Simulation summary

Q: What does WC give for InGaPAs [P3m1]?
A: The volume per atom is 24.2 Å3/atom.

Q: What does EAM (force field) give for L12 AuPd₃ [No. 221] ((110) biaxial strain, ε = -1%)?
A: The volume per atom is 15.2 Å3/atom.

Q: What does LDA give for tetragonal CsO₂ ((001) biaxial strain, ε = -2.4%)?
A: The volume per atom is 19.9 Å3/atom.
In the lab, unstrained CsO2 (I4/mmm) shows a volume of 24.55 Å³/atom (diffraction).

Q: What does LDA give for rutile VO₂ [No. 136] (remark: doubtful)?
A: The volume per atom is 9.3 Å3/atom.
In experiments on it, the volume is 9.77 Å³/atom (diffraction).

Q: What does PBE+D3(BJ) give for PtSnS₄ [No. 156]?
A: The volume per atom is 20.5 Å3/atom.

Q: What does LDA give for ilmenite FeTiO₃ ((0001) biaxial strain, ε = -2.4%)?
A: The volume per atom is 9.6 Å3/atom.
In experiments on unstrained FeTiO3 (R-3), the volume is 10.53 Å³/atom (diffraction).

Task: estimate the PET-MAD-S 1.6 (machine-learned potential) result for TiHfO₄ [No. 14] (uniaxial [100] strain of +2%).
Answer: volume per atom 11.5 Å3/atom

Task: estimate the PBEsol+D3(BJ) result for Bi₂Te₂S [No. 166] ((0001) biaxial strain, ε = +1.2%).
Answer: volume per atom 29.7 Å3/atom
In experiments on unstrained Bi2Te2S (R-3m), the volume is 32.29 Å³/atom (diffraction).

Q: What does SevenNet-l3i5+D3(BJ) (machine-learned potential) give for AuAsP₂S₇ [No. 5]?
A: The volume per atom is 22.4 Å3/atom.

Task: estimate the PBEsol result for PdSb₂ [No. 15].
Answer: volume per atom 24.7 Å3/atom
In experiments on PdSb2 (Pa-3), the volume is 22.51 Å³/atom (diffraction).

Task: estimate the PET-OMat-S (machine-learned potential) result for LuKS₂ [No. 166].
Answer: volume per atom 25.0 Å3/atom
In the lab, LuKS2 (R-3m) shows a volume of 24.61 Å³/atom (301 K, diffraction).

Q: What does PBE give for SnFeCu₂S₄ [No. 121]?
A: The volume per atom is 20.1 Å3/atom.
Measurements on SnFeCu2S4 (I-42m) find a volume of 19.91 Å³/atom (diffraction).

Q: What does PET-OMAD-S (machine-learned potential) give for ZnMg₃O₄ [No. 123]?
A: The volume per atom is 9.5 Å3/atom.

Task: estimate the PBE result for Al₂SrSi₂ [No. 164].
Answer: volume per atom 22.8 Å3/atom

Q: What does PBE+D3(BJ) give for SnHfSSe₃ [No. 156] ((0001) biaxial strain, ε = +3%)?
A: The volume per atom is 25.4 Å3/atom.

Task: estimate the PBEsol result for HgAgNaO₂ [No. 107] (pressurized to 7.5 GPa).
Answer: volume per atom 13.9 Å3/atom

Task: estimate the PBE result for BaSrTi2O6 [P4/mmm] (+2.4% biaxial strain in the (100) plane).
Answer: volume per atom 13.1 Å3/atom

Task: estimate the PBE result for NiFeB [No. 38].
Answer: volume per atom 8.9 Å3/atom

Task: estimate the non-SCC DFTB (tight binding) result for beta-tridymite SiO2 [P63/mmc] (-1% uniaxial strain along [1-100]).
Answer: volume per atom 16.2 Å3/atom
In the lab, unstrained SiO2 (P63/mmc) shows a volume of 15.23 Å³/atom (diffraction).

Q: What does MACE-MPA-0 (machine-learned potential) give for FeCdTe₂ [No. 115]?
A: The volume per atom is 32.4 Å3/atom.

Task: estimate the r²SCAN result for ZrTiPb₂O₆ [No. 225].
Answer: volume per atom 13.2 Å3/atom

Task: estimate the PBEsol result for RbLiS [P63/mmc].
Answer: volume per atom 24.6 Å3/atom
As measured, RbLiS (P4/nmm) has a volume of 23.67 Å³/atom (diffraction).

Q: What does PET-OMAD-S (machine-learned potential) give for CuAu-ordered GaAlAs₂ [No. 115]?
A: The volume per atom is 22.8 Å3/atom.

Q: What does PBE give for GeMoCS [No. 187]?
A: The volume per atom is 13.2 Å3/atom.

Q: What does PBE+D3(BJ) give for MoNbS₄ [No. 187]?
A: The volume per atom is 17.9 Å3/atom.

Task: estimate the r²SCAN result for SnSi₄Ge₅ [No. 82].
Answer: volume per atom 22.5 Å3/atom

Q: What does MACE-MPA-0 (machine-learned potential) give for SnGe2SiO8 [P3] (at 15 GPa)?
A: The volume per atom is 15.2 Å3/atom.

Q: What does rigid-ion Morse (force field) give for SnAl₂BaO₆ [No. 123] (pressurized to 4 GPa)?
A: The volume per atom is 10.5 Å3/atom.

Q: What does r2SCAN+D3(BJ) give for Sn₂ReTaS₈ [No. 25]?
A: The volume per atom is 20.9 Å3/atom.

Q: What does PBE give for AlInAsSb [No. 25]?
A: The volume per atom is 29.7 Å3/atom.

Task: estimate the PBEsol result for BiBa₄AsSb₂O₁₂ [No. 139] (uniaxial [001] strain of -1%).
Answer: volume per atom 14.6 Å3/atom

Q: What does PBE+D3(BJ) give for simple cubic Bi?
A: The volume per atom is 33.6 Å3/atom.
As measured, Bi (R-3m) has a volume of 34.99 Å³/atom (4 K, diffraction).